DFT results

We ran GGA-PBEsol on a (10-10) film of WMoGe2 (about 8 Å thick) and found that its a-axis length is 3.143 Å, its lattice parameter b is 7.265 Å, its mean nearest-neighbor separation is 2.500 Å and its thickness excluding van der Waals radii is 7.223 Å.
We ran PBE+D3(BJ) on a Sb substitutional on Se (Sb_Se) (site 1 of 2) in Al4TeSe2S in P3m1 (substituted fraction x = 1/8) and found that its a-axis length is 3.820 Å, its unit-cell edge length c is 15.97 Å, its avg. dopant–NN distance (3 neighbors) is 2.593 Å and its change in cell volume per atom is 0.558 %.
We ran r²SCAN on SnHfGe2O8 in I-4 and found that its a-axis length is 4.832 Å, its unit-cell edge length c is 10.61 Å, its calculated density is 7.644 g cm⁻³, its mean nearest-neighbor separation is 1.832 Å and its average distance from Ge to its 4 nearest neighbors is 1.778 Å.
When a Pt substitutional on Ni (Pt_Ni) (site 2 of 3) in Al4CuNi3 in P4/mmm (substituted fraction x = 1/12) is calculated with GGA-PBEsol, the a-axis length is 4.089 Å, the unit-cell edge length c is 5.822 Å, the avg. dopant–NN distance (8 neighbors) is 2.585 Å and the change in cell volume per atom is 1.502 %.
When TiMo3Al2C2 in P3m1 is calculated with GGA-PBEsol, the a-axis length is 3.003 Å and the unit-cell edge length c is 13.42 Å.
When SrCd2As2 in P-3m1 is calculated with GGA-PBEsol, the a-axis length is 4.433 Å, the unit-cell edge length c is 7.341 Å, the calculated density is 6.144 g cm⁻³, the mean nearest-neighbor separation is 2.792 Å and the shortest interatomic distance is 2.703 Å. In the lab, it shows a = 4.46, c = 7.42 Å.
When TiHf3S8 in P2/m is calculated with r²SCAN+D3(BJ), the a-axis length is 8.478 Å, the lattice parameter b is 3.573 Å, the unit-cell edge length c is 8.505 Å, the calculated density is 5.423 g cm⁻³, the mean nearest-neighbor separation is 2.488 Å and the lattice parameter β (conventional cell) is 93.39 degrees.
We ran GGA-PBEsol on GaBNAs in P3m1 and found that its a-axis length is 3.274 Å, its unit-cell edge length c is 5.481 Å, its calculated density is 5.531 g cm⁻³, its mean nearest-neighbor separation is 1.800 Å and its ⟨d_NN⟩ for B is 1.569 Å.
We ran GGA-PBE on L12-ordered Pd3Co and found that its a-axis length is 3.863 Å.
When a Ta substitutional on Nb (Ta_Nb) in WNbSe3Te in P3m1 (substituted fraction x = 1/4) is calculated with PBE+D3(BJ), the a-axis length is 3.392 Å, the unit-cell edge length c is 13.01 Å, the avg. dopant–NN distance (6 neighbors) is 2.666 Å and the change in cell volume per atom is 0.140 %.
When Rh2Cu in I4/mcm is calculated with GGA-PBE, the a-axis length is 6.026 Å, the unit-cell edge length c is 4.587 Å, the calculated density is 10.74 g cm⁻³, the mean nearest-neighbor separation is 2.453 Å and the shortest interatomic distance is 2.294 Å.
We ran GGA-PBEsol on titanium orthosilicate in P2_1 and found that its a-axis length is 5.588 Å, its lattice parameter b is 9.111 Å, its unit-cell edge length c is 5.589 Å, its calculated density is 1.886 g cm⁻³, its mean nearest-neighbor separation is 1.653 Å and its lattice parameter β (conventional cell) is 120.0 degrees.
When HfRuSr2O6 in I4/m is calculated with DFT-LDA, the a-axis length is 5.564 Å and the unit-cell edge length c is 7.981 Å.
When Br substituting for Cl in rock-salt NaCl in Fm-3m (1 in 27) is calculated with GGA-PBEsol, the a-axis length is 5.623 Å, the avg. dopant–NN distance (6 neighbors) is 2.882 Å and the change in cell volume per atom is 0.710 %.
When a Ga substitutional on Sn (Ga_Sn) in tetragonal stannous oxide (substituted fraction x = 1/16) is calculated with PBE+D3(BJ), the a-axis length is 3.803 Å, the unit-cell edge length c is 4.713 Å, the avg. dopant–NN distance (4 neighbors) is 2.169 Å and the change in cell volume per atom is -2.352 %.
We ran GGA-PBEsol on Ni2Pd in P-3m1 and found that its a-axis length is 2.600 Å, its unit-cell edge length c is 6.161 Å, its calculated density is 10.31 g cm⁻³, its mean nearest-neighbor separation is 2.474 Å and its shortest interatomic distance is 2.411 Å.